DFT results

compound & symmetry & system & method & remark & result & measured \\
\hline
sigma-phase PtNb$_{2}$ (001) surface & - & - & DFT-r2SCAN & - & work function φ 4.03 eV & - \\
Ga$_{3}$Mn$_{2}$ (210) surface & #83 & - & DFT-r2SCAN & - & surface energy σ 1.13 J/m² & - \\
ordered MgSe$_{0.75}$S$_{0.25}$ & #160 & $\mathrm{Cu_{Mg}}$ & the study of a defect (r²SCAN+rVV10, against HSE06's band edges) & - & energy of formation of the defect with the Fermi energy at the gap centre, in the growth limit that favours it 0.61 eV & - \\
rock-salt HoTe & - & non-spin-polarized & r²SCAN+rVV10 & - & formation energy per atom -1.50 eV/atom & - \\
AlScCO (10$\bar{1}$0) surface & #186 & - & r²SCAN+rVV10 & may be polar & surface energy σ 3.15 J/m² & - \\
Al$_{4}$SrO$_{7}$ & #15 & $\mathrm{N_{O}}$ & the study of a defect (r²SCAN, against HSE06's band edges) & - & energy of formation of the defect with the Fermi energy at the gap centre, in the growth limit that favours it 2.06 eV & - \\
NiFe2Se4 & C2/m & (20-1) surface & DFT-r2SCAN & on (20−1), O next to Fe, H to Se & r2SCAN activation energy for H$_{2}$O dissociation from the gas phase 1.19 eV; ΔE‡_diss(H$_{2}$O*, r²SCAN) 1.51 eV; E$_{TS}$ for H$_{2}$O dissociation in r2SCAN 1.19 eV; r2SCAN energy of H$_{2}$O fragments coadsorbed on neighboring sites 0.94 eV & - \\
TaTiSbO$_{6}$ & #2 & - & DFT-HSE06 & - & calculated smallest direct gap 3.75 eV; calculated E$_{g}$ (with SOC) 3.66 eV; density 6.72 g/cm^3; decomposition energy (negative if stable) 18 meV per atom & - \\
Nb2C & Pnma & - & DFT-r2SCAN & - & shear modulus 127 GPa; Young's modulus E 323 GPa & - \\
In$_{2}$Pd$_{3}$Sr (10$\bar{1}$0) surface & #191 & - & DFT-r2SCAN & - & surface energy σ 1.06 J/m² & - \\
TaTiSe (001) surface & #129 & - & r²SCAN+rVV10 & - & surface energy σ 0.25 J/m² & - \\
Co$_{13}$Fe$_{4}$Sm$_{2}$ & #160 & - & DFT-r2SCAN & - & shear modulus 56 GPa; Young's modulus E 148 GPa & - \\
fct PtCo & - & - & r²SCAN+rVV10 & - & largest atom-resolved magnetic moment 2.19 μ_B; saturation magnetisation μ_0M_s 1.08 T; magnitude of the spin polarisation of the Fermi-level density of states 58 %; magnetic energy difference ΔE = E$_{other}$ − E$_{FM}$ (lowest-energy other order) 25 meV per magnetic atom & ordered moment = 1.7 μB (for Co, on a powder), net moment = 1.2 μB/atom \\
PtNb$_{2}$Te$_{6}$ & #12 & - & r²SCAN+rVV10 & - & magnetic moment 0.00 μB/atom & - \\
GaFeMn$_{4}$ & #65 & - & DFT-r2SCAN & - & volume 13.2 Å3/atom & - \\
Cd$_{3}$Li$_{2}$O$_{4}$ (0001) surface & #166 & - & the study of adsorption in HSE06 (starting from r²SCAN's structures) & at this coverage & H adsorption energy (HSE06) 0.13 eV & - \\
GaHf$_{4}$N$_{2}$ (130) surface & #63 & - & DFT-r2SCAN & on (130), with the saddle 0.34 eV below the gas & r2SCAN activation energy for H$_{2}$ dissociation from the gas phase 0 eV & - \\
IrV$_{2}$B$_{2}$ (110) surface & #58 & - & DFT-r2SCAN & - & work function φ 4.42 eV & - \\
Bi$_{4}$SbS$_{7}$ & #8 & - & r²SCAN+rVV10 & - & formation energy per atom -0.34 eV/atom & - \\
Zn$_{3}$Se$_{2}$S & #9 & - & DFT-HSE06 & - & formation energy per atom -0.90 eV/atom & - \\
SnMgAsP & #24 & - & DFT-HSE06 & - & magnetic moment 0.00 μB/atom & - \\
BiIn$_{2}$Pt$_{3}$ & #191 & - & r²SCAN+rVV10 & - & calculated bandgap energy 0.00 eV & - \\
BeZnO$_{2}$ (100) surface & #33 & - & r²SCAN+rVV10 & about 0.5 eV more on a face of like energy & semilocal ionization energy 6.68 eV; χ (semilocal DFT) 3.16 eV & - \\
Rh$_{3}$Mg (010) surface & #44 & - & DFT-r2SCAN & - & surface energy σ 2.06 J/m² & - \\